First-principles data

pyrochlore La$_2$Hf$_2$O$_7$ (110) surface (space group Fd$\bar{3}$m, no. 227)
functional: r2SCAN meta-GGA
electron affinity χ from a semilocal functional: 1.18 eV
ionization energy (IE) calculated with a semilocal XC functional: 5.96 eV

Li$_6$TeS$_2$ (10$\bar{1}$1) surface (space group P$\bar{3}$1m, no. 162)
functional: r2SCAN meta-GGA
electron affinity χ from a semilocal functional: 2.05 eV
ionization energy (IE) calculated with a semilocal XC functional: 5.01 eV

Sr$_3$As$_2$S$_6$ (20$\bar{1}$) surface (space group C2/c, no. 15)
functional: r2SCAN+rVV10
electron affinity χ from a semilocal functional: 3.44 eV
ionization energy (IE) calculated with a semilocal XC functional: 4.85 eV

BaCu2TiS4 (space group Pbcm), (010) surface
functional: r2SCAN+rVV10
electron affinity χ from a semilocal functional: 2.77 eV
ionization energy (IE) calculated with a semilocal XC functional: 4.35 eV

K$_3$DySc$_2$O$_6$ (103) surface (space group I$\bar{4}$2d, no. 122)
functional: r2SCAN meta-GGA
remark: 4f levels left out
electron affinity χ from a semilocal functional: 0.38 eV
ionization energy (IE) calculated with a semilocal XC functional: 4.36 eV

Sm$_6$Ge$_3$Se$_{14}$ (10$\bar{1}$0) surface (space group P3, no. 143)
functional: r2SCAN+rVV10
remark: 4f levels left out
electron affinity χ from a semilocal functional: 3.63 eV
ionization energy (IE) calculated with a semilocal XC functional: 4.92 eV

TlErZnS$_3$ (11$\bar{2}$0) surface (space group R3m, no. 160)
functional: r2SCAN+rVV10
remark: 4f levels left out
electron affinity χ from a semilocal functional: 3.23 eV
ionization energy (IE) calculated with a semilocal XC functional: 4.91 eV

ordered InSe$_{0.5}$S$_{0.5}$ (0001) surface (space group P3m1, no. 156)
functional: r2SCAN+rVV10
remark: from the mean of two unlike faces
electron affinity χ from a semilocal functional: 4.42 eV
ionization energy (IE) calculated with a semilocal XC functional: 5.06 eV

RbSc$_3$Ta$_2$W$_2$O$_{16}$ (001) surface (space group C2/m, no. 12)
functional: r2SCAN meta-GGA
electron affinity χ from a semilocal functional: 3.30 eV
ionization energy (IE) calculated with a semilocal XC functional: 6.70 eV

As$_2$S$_3$ (010) surface (space group P2$_1$/c, no. 14)
functional: r2SCAN+rVV10
electron affinity χ from a semilocal functional: 3.90 eV
ionization energy (IE) calculated with a semilocal XC functional: 5.80 eV

LiAsTeO6 (space group P321), (10-10) surface
functional: r2SCAN+rVV10
electron affinity χ from a semilocal functional: 6.37 eV
ionization energy (IE) calculated with a semilocal XC functional: 8.87 eV

LuHfTaO$_6$ (010) surface (space group Pc, no. 7)
functional: r2SCAN meta-GGA
electron affinity χ from a semilocal functional: 4.02 eV
ionization energy (IE) calculated with a semilocal XC functional: 7.95 eV

BiGaHf2Ti4O16 (space group P2), (100) surface
functional: r2SCAN+rVV10
remark: a learned potential puts a cut that couldn't be used 0.19 J/m² lower
electron affinity χ from a semilocal functional: 4.45 eV
ionization energy (IE) calculated with a semilocal XC functional: 6.55 eV

MoS$_2$ (0001) surface (space group P6$_3$/mmc, no. 194)
functional: r2SCAN+rVV10
electron affinity χ from a semilocal functional: 4.49 eV
ionization energy (IE) calculated with a semilocal XC functional: 5.27 eV
lab value: MoS2 (2H monolayer, P63/mmc): ionisation energy 6.02 eV (monolayer, UPS); MoS2 (P63/mmc): electron affinity 4 eV

PbS (010) surface (space group Cmcm, no. 63)
functional: r2SCAN+rVV10
electron affinity χ from a semilocal functional: 3.09 eV
ionization energy (IE) calculated with a semilocal XC functional: 4.35 eV
lab value: PbS (Fm-3m): electron affinity 4.6 eV (300 K), ionisation energy 5 eV (photoemission threshold)

NiTiF$_8$ (010) surface (space group C2/c, no. 15)
functional: r2SCAN+rVV10
remark: the crystal distorts in a learned potential
electron affinity χ from a semilocal functional: 9.10 eV
ionization energy (IE) calculated with a semilocal XC functional: 10.66 eV